Q: What does PBE give for tetragonal perovskite PbTiO3 (ε_biax = +2.4% in the (100) plane, all other strains zero)?
A: The average nearest-neighbor distance ⟨d_NN⟩ is 1.993 Å, the min. Pb–1NN distance is 2.475 Å and the largest Pb–ligand distance in the first coordination shell is 2.490 Å.

Q: What does TPSS give for ideal beta-cristobalite GeO2?
A: The formation energy is -1.59 eV atom⁻¹.
Experiment gives GeO2 (amorphous) a formation enthalpy of -128.4 kcal/mol (298 K).

Q: What does PBE give for In5Bi3 (space group R3m)?
A: The DOS within ~0.2 eV of E_F is 0.492 states/eV per atom.

Q: What does rev-vdW-DF2 give for the lithium chloride LiCl (space group I4/mmm)?
A: The formation energy is -1.94 eV atom⁻¹.
In the lab, LiCl (phase not stated) shows a formation enthalpy of -97.6 kcal/mol (from solid metal and gaseous halogen).

Q: What does LDA give for the indium carbide InC (space group P6_3/mmc) (remark: without LO-TO splitting)?
A: The highest optical phonon frequency at Γ is 508 cm^-1.

Q: What does r2SCAN give for a two-dimensional structure of S3 Se1 Sn2 (remark: doubtful)?
A: The effective mass of electrons is 0.38 m_e.

Q: What does vdW-DF2 give for VOCl (space group Pmmn)?
A: The DOS within ~0.2 eV of E_F is 0.680 states/eV per atom, the spin polarization around the Fermi energy is 100 % and the largest local spin magnetic moment μ_spin is 1.958 Bohr magnetons.
Measurements on it find an ordered moment of 1.3 μB (for V, 2 K, neutron powder diffraction).

Task: estimate the revPBE result for the indium sodium oxide In3Na5O4 (space group Pmm2) (+0.5% [010] uniaxial strain).
Answer: volume 19.8 A^3/atom

Task: estimate the PBE result for the gold copper iron arsenide AuCuFe2As2 (space group P-4m2).
Answer: lattice parameter a 3.517 Å, c lattice constant 7.371 Å, mass per unit volume 9.509 g cm⁻³ and average nearest-neighbor distance ⟨d_NN⟩ 2.491 Å

Q: What does TPSS give for MgCd2ZnTe4 (space group Cm) (remark: doubtful: it includes the strain energy of another functional's geometry)?
A: The formation energy is -0.53 eV atom⁻¹.

Task: estimate the r2SCAN result for tetragonal Nb5Ge3 ((001)-plane biaxial strain: -2%).
Answer: computed band-gap energy 0.00 eV
Experiment gives unstrained Nb5Ge3 (I4/mcm) a band gap of 0 eV (a metal, no gap).

Q: What does PBEsol give for HfSn2GeO8 (space group Pm)?
A: The volume is 13.1 A^3/atom.

Q: What does r2SCAN+rVV10 give for the Ni-Al compound Ni2Al5 (space group I4/mmm) (+1.2% [110] uniaxial strain)?
A: The DOS within ~0.2 eV of E_F is 0.303 states/eV per atom.

Q: What does r2SCAN+rVV10 give for Bi1 Ge2 In1 S5 (space group P3m1)?
A: The compression modulus is 39 GPa.

Task: estimate the LDA result for the scandium iron antimonide Sc5FeSb3 (space group P6_3/mcm).
Answer: net magnetization 0.10 Bohr magnetons per atom

Q: What does PET-OMat-S (machine-learned potential) give for O4 Si1 Sn1 (space group Cmmm) (in the unit cell of SnGeO4) (remark: without LO-TO splitting)?
A: The highest optical phonon frequency at Γ is 697 cm^-1.